Simulation summary

hybrid DFT (HSE06) run on C12H20CoN2O12 in C2/m, at 0.5 GPa finished: calculated E_gap = 3.16 eV
hybrid DFT (HSE06) run on Ta3Ni2 in I4/mmm finished: calculated E_gap = 0.00 eV
TPSS run on TiMoNiRu5 in Pmm2 finished: calculated E_gap = 0.00 eV
sX-LDA run on A15 Nb3Si in Pm-3n, +1.6% uniaxial strain along [001] finished: calculated E_gap = 0.00 eV; vs experiment: unstrained Nb3Si (Pm-3n): band gap 0 eV (a metal, no gap)